DFT results

- orthorhombic NbPt2 intermetallic [Immm]: DFT-r2SCAN cell parameter a 2.809 Å, b 3.969 Å, lattice parameter c 8.526 Å, ρ 16.88 g/cm^3, mean NN distance 2.803 Å, mean Pt–neighbor distance (12 nearest neighbors) 2.821 Å; vs lab value: a = 2.801, b = 3.951, c = 8.459 Å (diffraction, on the paper's own axes)
- IrGeP [Pmn21]: DFT-r2SCAN cell parameter a 2.906 Å, b 5.390 Å, lattice parameter c 6.105 Å, ρ 10.27 g/cm^3, mean NN distance 2.360 Å, mean Ge–neighbor distance (6 nearest neighbors) 2.631 Å
- wurtzite InP [P63mc]: DFT-r2SCAN cell parameter a 4.168 Å, lattice parameter c 6.844 Å, ρ 4.702 g/cm^3, mean NN distance 2.555 Å, mean In–neighbor distance (4 nearest neighbors) 2.557 Å; vs lab value: InP (F-43m): density = 4.79 g/cm³ (300 K); InP (P63mc): a = 4.142, c = 6.801 Å (nanostructure, X-ray diffraction)
- orthorhombic BaMg2Pt intermetallic [Cmcm]: DFT-PBEsol cell parameter a 4.404 Å, b 11.49 Å, lattice parameter c 8.133 Å, ρ 6.147 g/cm^3, mean NN distance 2.862 Å, mean Pt–neighbor distance (6 nearest neighbors) 2.764 Å
- triclinic AgFeCl3I [P1]: DFT-r2SCAN cell parameter a 5.818 Å, b 5.950 Å, lattice parameter c 6.581 Å, ρ 3.502 g/cm^3, mean NN distance 2.326 Å, mean Fe–neighbor distance (3 nearest neighbors) 2.206 Å
- tetragonal Ca2Sn2AsP [P4mm]: DFT-r2SCAN cell parameter a 4.217 Å, lattice parameter c 8.919 Å, ρ 4.434 g/cm^3, mean NN distance 2.653 Å, ⟨d_NN⟩ for Sn 2.512 Å
- WSTe, ultrathin sheet: r²SCAN+D3(BJ) cell parameter a 3.349 Å, mean NN distance 2.523 Å, thickness between the outermost atoms 3.370 Å
- hexagonal scandium zirconium oxide (Sc2ZrO) [P63/mmc]: DFT-r2SCAN cell parameter a 3.194 Å, lattice parameter c 15.83 Å, ρ 4.681 g/cm^3, mean NN distance 2.491 Å, mean Zr–neighbor distance (12 nearest neighbors) 3.214 Å
- Pt2Mo-type VNi2: DFT-r2SCAN cell parameter a 2.500 Å, b 3.536 Å, lattice parameter c 7.535 Å, ρ 8.394 g/cm^3, mean NN distance 2.495 Å, mean V–neighbor distance (12 nearest neighbors) 2.506 Å; vs lab value: a = 2.559, b = 3.549, c = 7.641 Å (diffraction, on the paper's own axes)
- Pd2Te [P63/mmc]: DFT-r2SCAN cell parameter a 3.954 Å, lattice parameter c 8.654 Å, ρ 9.651 g/cm^3, mean NN distance 2.696 Å, mean Te–neighbor distance (6 nearest neighbors) 2.696 Å
- chalcopyrite-type ZnSnSb2: DFT-HSE06 cell parameter a 6.324 Å, lattice parameter c 12.68 Å, ρ 5.599 g/cm^3, mean NN distance 2.703 Å, mean Zn–neighbor distance (4 nearest neighbors) 2.662 Å; vs lab value: a = 6.273, c = 12.546 Å (chalcopyrite, 298 K), density = 5.752 g/cm³ (chalcopyrite, X-ray)
- Fe4CoIr7 [Cmmm]: DFT-PBEsol (remark: not the ground state) cell parameter a 5.255 Å, b 15.67 Å, lattice parameter c 3.699 Å, ρ 17.75 g/cm^3, mean NN distance 2.544 Å, mean Fe–neighbor distance (12 nearest neighbors) 2.593 Å
- Hf2ZrN [Cmmm]: DFT-r2SCAN cell parameter a 4.860 Å, b 9.082 Å, lattice parameter c 3.200 Å, ρ 10.87 g/cm^3, mean NN distance 2.236 Å, mean Zr–neighbor distance (2 nearest neighbors) 2.430 Å
- orthorhombic tin oxide (SnO) [Pmn21]: r²SCAN+rVV10 cell parameter a 3.312 Å, b 5.769 Å, lattice parameter c 3.954 Å, ρ 5.922 g/cm^3, mean NN distance 2.124 Å, mean Sn–neighbor distance (3 nearest neighbors) 2.132 Å; vs lab value: SnO (tetragonal, P4/nmm): density = 6.45 g/cm³ (298 K)
- BSe, ultrathin sheet, bilayer, one layer rotated by 180°, Se at the hollow site: HSE06+D3 cell parameter a 3.219 Å, mean NN distance 1.894 Å, thickness between the outermost atoms 10.94 Å, vertical separation of the two layer centers 7.379 Å
- tetragonal MgY3Al2 intermetallic [P4/mmm]: DFT-r2SCAN cell parameter a 3.651 Å, lattice parameter c 11.11 Å, ρ 3.868 g/cm^3, mean NN distance 3.149 Å, mean Mg–neighbor distance (14 nearest neighbors) 3.436 Å